First-principles data

crystal & space group & case & functional & remark & result & experimental value \\
\hline
PbSi$_{2}$ & P3m1 & - & r²SCAN & - & theoretical energy band gap 0.00 eV & - \\
InGa$_{3}$N$_{2}$As$_{2}$ & Pm & +0.75% (001) biaxial strain & GGA-PBEsol & - & lattice constant a 6.116 Å; unit-cell edge length b 3.607 Å; lattice constant c 6.366 Å; mass per unit volume 5.937 g cm⁻³; average nearest-neighbor distance ⟨d$_{NN}$⟩ 2.134 Å; min. Ga–1NN distance 1.979 Å & - \\
cubic perovskite BaRuO3 & Pm-3m & +0.75% shear strain between [110] and [001] & GGA-PBEsol & - & average nearest-neighbor distance ⟨d$_{NN}$⟩ 2.154 Å; min. Ru–1NN distance 1.990 Å; distance from Ru to its farthest first-shell neighbor 1.990 Å & - \\
Mg$_{3}$N$_{2}$O$_{8}$ & P2$_{1}$/c & - & PBE0 & - & theoretical energy band gap 7.87 eV & - \\
ordered CdI$_{1.5}$Cl$_{0.5}$ & R$\bar{3}$m & +1.6% (0001) biaxial strain & PBE+D3(BJ) & - & hole conductivity effective mass (directional harmonic mean) 0.673 mₑ; strain energy 2.390 meV atom⁻¹; mean in-plane normal stress in the tension-positive convention 0.798 GPa & - \\
trigonal selenium & - & - & r²SCAN+D3(BJ) & - & V/N 27.0 A^3/atom & volume = 27.26 Å³/atom (diffraction) \\
InSbPAs & Pmm2 & - & PET-OMat-S (machine-learned potential) & doubtful: it relaxed to a cell whose proportions differ from the given one's by over 8%; without LO-TO splitting & maximum zone-center phonon frequency (no LO-TO splitting) 238 cm⁻¹ & - \\
Si$_{8}$C$_{7}$Ge & P3m1 & at 1 GPa & GFN1-xTB (tight binding) & - & DOS within ~0.4 eV of E$_{F}$ 0.145 states/eV per atom & - \\
CaMnPb & Imm2 & - & GGA-PBE & - & lattice constant a 4.742 Å; unit-cell edge length b 23.35 Å; lattice constant c 8.310 Å & - \\
Pd$_{5}$InAs & P4/mmm & -1.5% (001) biaxial strain & PET-MAD-S 1.6 (machine-learned potential) & - & V/N 15.9 A^3/atom & - \\
ScZn$_{2}$ & I4$_{1}$/amd & - & DFT-LDA & - & DOS within ~0.4 eV of E$_{F}$ 0.654 states/eV per atom & - \\
RuCoNiAl$_{6}$ & P3m1 & - & MACE-MPA-0 (machine-learned potential) & without LO-TO splitting & maximum zone-center phonon frequency (no LO-TO splitting) 295 cm⁻¹ & - \\
CaBe2As2 & P-3m1 & - & GGA-PBE & - & V/N 17.9 A^3/atom & - \\
paraelectric lithium tantalate & - & at 8 GPa & GGA-PBE & - & V/N 10.4 A^3/atom & LiTaO3 (R3c) at ambient pressure: volume = 10.57 Å³/atom (293 K, diffraction) \\
Pt$_{2}$Pb$_{7}$Sn & Cm & +1% biaxial strain in (001), no Poisson relaxation & PET-OMAD-S (machine-learned potential) & - & strain energy 1.843 meV atom⁻¹; mean in-plane normal stress in the tension-positive convention 1.084 GPa & - \\
LiAuSn$_{2}$ & P$\bar{3}$m1 & uniaxial strain ∥ [0001]: -1% & r²SCAN & - & lattice constant a 4.389 Å; lattice constant c 5.389 Å; mass per unit volume 8.151 g cm⁻³; average nearest-neighbor distance ⟨d$_{NN}$⟩ 2.744 Å; min. Li–1NN distance 2.694 Å; distance from Li to its farthest first-shell neighbor 2.954 Å & - \\
CuPd$_{2}$AuSn$_{2}$ & P$\bar{3}$m1 & - & r²SCAN & - & DOS within ~0.2 eV of E$_{F}$ 0.251 states/eV per atom & - \\
B$_{2}$NP & Cm & uniaxial strain ∥ [001]: +2.4% & PBE+D3 & - & V/N 9.9 A^3/atom & - \\
Au$_{2}$Bi & P6$_{3}$/mmc & at 1.5 GPa & PBE+D3 & - & DOS within ~0.2 eV of E$_{F}$ 0.366 states/eV per atom & - \\
ordered Hf$_{0.5}$Zr$_{0.5}$Cl$_{4}$ & P2 & +1.5% (001) biaxial strain & PBE+D3(BJ) & - & V/N 28.1 A^3/atom & - \\
YGaAl$_{2}$N$_{4}$ & Pm & - & GGA-PBE & - & theoretical energy band gap 2.16 eV & - \\
CuCNSe & R3m & same cell size and shape as CuCNS & PBE+D3 & - & conduction-band effective mass 1.09 mₑ & - \\
antifluorite lithium telluride & Fm$\bar{3}$m & - & r²SCAN+D3(BJ) & - & theoretical E$_{g}$^dir 3.913 eV & - \\
ordered Cd$_{0.5}$Hg$_{0.5}$Br$_{2}$ & P$\bar{4}$m2 & -1% (001) biaxial strain & PBE+D3(BJ) & - & lattice constant a 4.132 Å; lattice constant c 11.58 Å; mass per unit volume 5.311 g cm⁻³; average nearest-neighbor distance ⟨d$_{NN}$⟩ 2.646 Å; min. Hg–1NN distance 2.663 Å; distance from Hg to its farthest first-shell neighbor 2.663 Å & - \\
TbAg2Ga & Fm-3m & -2.4% uniaxial strain along [001] & PET-OMat-S (machine-learned potential) & - & strain energy 0.560 meV atom⁻¹; σ (uniaxial, tension positive) -0.398 GPa & - \\
Cu2In2SSe3 & C2 & - & GGA-PBEsol & doubtful: it includes the strain energy of another functional's geometry & heat of formation -0.40 eV atom⁻¹ & - \\
Li$_{2}$GaAlO$_{4}$ & P$\bar{3}$m1 & - & GGA-PBEsol & - & hole conductivity effective mass (directional harmonic mean) 1.308 mₑ & - \\
Ga$_{4}$Te & P$\bar{4}$2$_{1}$c & - & GGA-PBEsol & - & V/N 21.0 A^3/atom & - \\
W3ReS2Se6 & Pm & - & PBE+D3(BJ) & - & mass per unit volume 9.187 g cm⁻³; average nearest-neighbor distance ⟨d$_{NN}$⟩ 2.481 Å; lattice constant a 5.624 Å; unit-cell edge length b 3.244 Å; lattice constant c 12.64 Å; lattice parameter β (conventional cell) 90.16 deg & - \\
PdS2 & P63/mmc & - & optB86b-vdW & doubtful: it includes the strain energy of another functional's geometry & E − E(Pbca) 360.6 meV atom⁻¹ & - \\
ordered AlAs$_{0.5}$Sb$_{0.5}$ & P3m1 & - & PET-OMat-S+D3(BJ) (machine-learned potential) & - & G$_{Hill}$ 31.73 GPa; modulus of elasticity (Hill average) 81.17 GPa; C11 107.5 GPa; C12 39.22 GPa; C13 33.98 GPa; C33 121.8 GPa & - \\
TaMoSe$_{4}$ & P$\bar{6}$m2 & - & optB88-vdW & - & DOS within ~0.2 eV of E$_{F}$ 0.439 states/eV per atom & - \\